[PBE+U] hexagonal K3MnCo2F9 (space group P63/mmc): net magnetic moment μ = 0.73 μB per atom
[r²SCAN+D3(BJ)] trigonal Bi5SbSe2Te7 (space group P3m1), -0.5% isotropic strain within the (0001) plane: computed direct gap Eg,dir = 0.245 eV
[r²SCAN] AgCrVO4 (space group Cmcm): net magnetic moment μ = 0.57 μB per atom
[PET-OMAD-S (machine-learned potential)] Fe2P-type Pt2Ge (space group P-62m): V/N = 15.2 A^3/atom
[PET-OMat-S (machine-learned potential)] PbHgSeTe (space group R3m): heat of formation = -0.26 eV atom⁻¹
[SevenNet-0 (machine-learned potential)] orthorhombic Ga2SiO5 (space group Pnma) (remark: without LO-TO splitting): ω_max(Γ) = 1087 cm⁻¹
[PET-OMat-S (machine-learned potential)] LaAlSi (space group I41md), +2% biaxial strain in the (001) plane: strain energy per atom = 7.278 meV per atom, mean biaxial stress (tension positive) = 2.432 GPa
[PBEsol] rhombohedral TlAlSSe (space group R3m), +1.5% isotropic strain within the (0001) plane: cell parameter a = 3.710 Å, cell length c = 22.36 Å, ρ = 6.400 g/cc, average nearest-neighbor distance ⟨dNN⟩ = 2.683 Å, shortest Se–neighbor distance in the first coordination shell = 2.572 Å, longest center-to-vertex distance in the Se coordination polyhedron = 2.572 Å
[PBE] SiGe (space group P-6m2), at 1.5 GPa: V/N = 21.7 A^3/atom
[r²SCAN] NaAsNBr (space group R3m) (remark: doubtful): directionally averaged hole effective mass (harmonic mean) = 0.632 m₀
[SevenNet-0 (machine-learned potential)] trigonal In4Al2PSb5 (space group P3m1): modulus of rigidity (Hill average) = 12.49 GPa, Hill-averaged Young's modulus = 34.12 GPa, elastic stiffness c11 = 55.44 GPa, elastic stiffness c12 = 33.91 GPa, elastic stiffness c13 = 33.35 GPa, elastic stiffness c33 = 71.62 GPa
[PBE] In3GaO6 (space group R3): V/N = 12.4 A^3/atom
[PBE] MnCoAs6P2 (space group P-31c): heat of formation = -0.07 eV atom⁻¹
[PBE] tetragonal HgBa2Ca2Cu3O8 (space group P4/mmm): V/N = 15.5 A^3/atom
[PBE] trigonal Al3P2As (space group P3m1): lowest zone-center optical phonon frequency (negative if imaginary) = 78.60 cm⁻¹, average high-frequency dielectric constant = 8.572
[GFN1-xTB (tight binding)] zinc-blende InP (space group F-43m), -1.5% uniaxial strain along [110] (remark: without LO-TO splitting): ω_max(Γ) = 337 cm⁻¹; vs expt.: unstrained InP (zinc blende (B3), F-43m): highest zone-centre phonon = 306.9 cm⁻¹ (confocal micro-Raman)